Simulation summary

BaFeH8 (I-4m2) by DFT-r2SCAN => formation energy per atom -0.2 eV atom⁻¹
TiBeAs (P4/nmm) by r²SCAN+rVV10 => formation energy per atom -0.4 eV atom⁻¹
SCl8 (P1) by HSE06+D3 => mean atomic volume 29 Å3/atom
MoP2O7 (Pa-3) by r²SCAN+U => mean atomic volume 14 Å3/atom; vs experimental value: volume = 12.53 Å³/atom (diffraction)
AgCu(SeO3)2 (P21/m) by DFT-r2SCAN => density 5.57 g/cm^3, signed distance to the hull of all other phases (positive above) 34 meV atom⁻¹, atomisation energy per atom 3.55 eV atom⁻¹
tetragonal lanthanum oxyfluoride (P4/nmm) by DFT-r2SCAN => calculated electronic band gap 5.0 eV
half-Heusler TiPdSn (F-43m) by DFT-HSE06 => magnetic moment 0.0 μB/atom
Sr4FeO5 (Pmmm) by r²SCAN+U => density 5.05 g/cm^3, signed distance to the hull of all other phases (positive above) 22 meV atom⁻¹
wurtsalt ZnZrN2 by DFT-HSE06 => formation energy per atom -1.0 eV atom⁻¹
SiPS2 (P2/m) by r²SCAN+rVV10 => formation energy per atom -0.5 eV atom⁻¹
ZrNiAs (P-62m) by DFT-r2SCAN => formation energy per atom -0.9 eV atom⁻¹
OsB5 (P6/mmm) by DFT-r2SCAN => mean atomic volume 7 Å3/atom